Simulation summary

r2SCAN run on orthorhombic In₃Se (space group Imm2) finished: computed band gap = 0.00 eV
PBEsol run on cubic CrUBa₂O₆ (space group Fm3̄m) (remark: doubtful) finished: largest spin moment on one atom = 2.234 μB
HSE06 run on trigonal AlAgSe₂ (space group P3m1) finished: volume = 21.4 Å³/atom; vs expt.: AlAgSe2 (I-42d): volume = 23.83 Å³/atom (diffraction)
M06-SX run on zircon-type ScVO4 (space group I41/amd), +3% biaxial strain in the (001) plane finished: computed smallest direct gap = 4.961 eV; vs expt.: unstrained ScVO4 (I41/amd): optical gap = 3.49 eV (77 K, lowest band of the luminescence excitation spectrum)